Calculated properties

compound & space group & theory & remark & result & lab value \\
\hline
Ba2CuZr3F20 & P1 & r2SCAN & the magnetic order is undecided & largest atomic magnetic moment 1.22 μB; volume magnetization μ0M 0.09 T; FM stabilisation energy against the most favourable competing order 0.0 meV per magnetic atom & - \\
Ag3V4O12 & P2/c, #13 & r2SCAN & the magnetic order is undecided & largest atomic magnetic moment 0.45 μB; volume magnetization μ0M 0.04 T; FM stabilisation energy against the most favourable competing order -1 meV per magnetic atom & - \\
K2PdF5 & P4/mmm & r²SCAN+rVV10 & - & largest atomic magnetic moment 0.41 μB; volume magnetization μ0M 0.00 T; FM stabilisation energy against the most favourable competing order -41 meV per magnetic atom & - \\
FeCo4Al3 & Im-3m, #229 & r2SCAN & - & largest atomic magnetic moment 2.85 μB; volume magnetization μ0M 0.65 T; absolute DOS spin polarization at EF 98 %; FM stabilisation energy against the most favourable competing order 52 meV per magnetic atom & - \\
NaUO3 (sodium uranate(V)) & Pnma, #62 & r²SCAN+U & - & largest atomic magnetic moment 0.92 μB; volume magnetization μ0M 0.00 T; FM stabilisation energy against the most favourable competing order -11 meV per magnetic atom & ordered moment 0.2 μB (for U, low-temperature neutron powder diffraction) \\
SmScSi & I4/mmm, #139 & r2SCAN & 4f moments left out & largest atomic magnetic moment 0.24 μB; volume magnetization μ0M 0.16 T; absolute DOS spin polarization at EF 42 %; FM stabilisation energy against the most favourable competing order 13 meV per magnetic atom & - \\
Sr16MnGe15O48 & Fm-3m, #225 & r²SCANh & the magnetic order is undecided & largest atomic magnetic moment 2.52 μB; volume magnetization μ0M 0.04 T & - \\
Cu6Mn9O20 & P-1, #2 & r²SCAN+U & - & largest atomic magnetic moment 3.45 μB; volume magnetization μ0M 0.93 T; FM stabilisation energy against the most favourable competing order -11 meV per magnetic atom & - \\
V5O12 & P2_1/c, #14 & r²SCAN+U & the magnetic order is undecided & largest atomic magnetic moment 0.69 μB; volume magnetization μ0M 0.05 T; FM stabilisation energy against the most favourable competing order 0.0 meV per magnetic atom & - \\
Pb15TaTe24 & P1, #1 & r²SCANh & - & largest atomic magnetic moment 0.52 μB; volume magnetization μ0M 0.01 T & - \\
SnIrO4 & P2_1/c, #14 & r2SCAN & - & largest atomic magnetic moment 0.34 μB; volume magnetization μ0M 0.00 T; FM stabilisation energy against the most favourable competing order -26 meV per magnetic atom & - \\
SmCr4Al8 & I4/mmm & r²SCAN+rVV10 & 4f moments left out & largest atomic magnetic moment 2.91 μB; volume magnetization μ0M 0.00 T; absolute DOS spin polarization at EF 0.00 %; FM stabilisation energy against the most favourable competing order -415 meV per magnetic atom & - \\
Ta2NiS4 & P-3m1 & r²SCAN+rVV10 & - & largest atomic magnetic moment 0.88 μB; volume magnetization μ0M 0.00 T; absolute DOS spin polarization at EF 0.00 %; FM stabilisation energy against the most favourable competing order -8 meV per magnetic atom & - \\
Ba16Hf7WO32 & P4/mmm & PBE0 & the magnetic order is undecided & largest atomic magnetic moment 0.85 μB; volume magnetization μ0M 0.03 T & - \\
ZnMn4S8 & R-3m, #166 & r2SCAN & - & largest atomic magnetic moment 4.04 μB; volume magnetization μ0M 0.21 T; absolute DOS spin polarization at EF 31 %; FM stabilisation energy against the most favourable competing order -15 meV per magnetic atom & - \\
VSiO3 & C2/c, #15 & r²SCAN+U & - & largest atomic magnetic moment 2.25 μB; volume magnetization μ0M 0.00 T; FM stabilisation energy against the most favourable competing order -146 meV per magnetic atom & - \\
GeMoO4 & C2/m, #12 & r²SCAN+U & - & largest atomic magnetic moment 1.03 μB; volume magnetization μ0M 0.00 T; FM stabilisation energy against the most favourable competing order -131 meV per magnetic atom & - \\
Y2TeSe & R3m, #160 & r2SCAN & the magnetic order is undecided & largest atomic magnetic moment 0.17 μB; volume magnetization μ0M 0.00 T; absolute DOS spin polarization at EF 0.00 %; FM stabilisation energy against the most favourable competing order -4 meV per magnetic atom & - \\
PtAl15W8O48 & C2, #5 & HSE06 & the magnetic order is undecided & largest atomic magnetic moment 0.40 μB; volume magnetization μ0M 0.02 T & - \\
MnPd3Cu4 & P4/mmm, #123 & r2SCAN & - & largest atomic magnetic moment 4.07 μB; volume magnetization μ0M 0.50 T; absolute DOS spin polarization at EF 12 %; FM stabilisation energy against the most favourable competing order 12 meV per magnetic atom & - \\
Sr8Pa3RuF44 & P1, #1 & r2SCAN & the magnetic order is undecided & largest atomic magnetic moment 1.60 μB; volume magnetization μ0M 0.04 T; FM stabilisation energy against the most favourable competing order 0.0 meV per magnetic atom & - \\
2H-TaSe2 & P63/mmc & r²SCAN+D4 & the magnetic order is undecided & largest atomic magnetic moment 0.40 μB; absolute DOS spin polarization at EF 37 % & - \\
Mn31NbN32 & I4/mmm, #139 & r2SCAN & - & largest atomic magnetic moment 3.48 μB; volume magnetization μ0M 0.08 T; absolute DOS spin polarization at EF 6 %; FM stabilisation energy against the most favourable competing order -108.7 meV per magnetic atom & - \\
Ca12V7TcO32 & P1, #1 & r2SCAN & the magnetic order is undecided & largest atomic magnetic moment 0.88 μB; volume magnetization μ0M 0.04 T; FM stabilisation energy against the most favourable competing order 0.0 meV per magnetic atom & - \\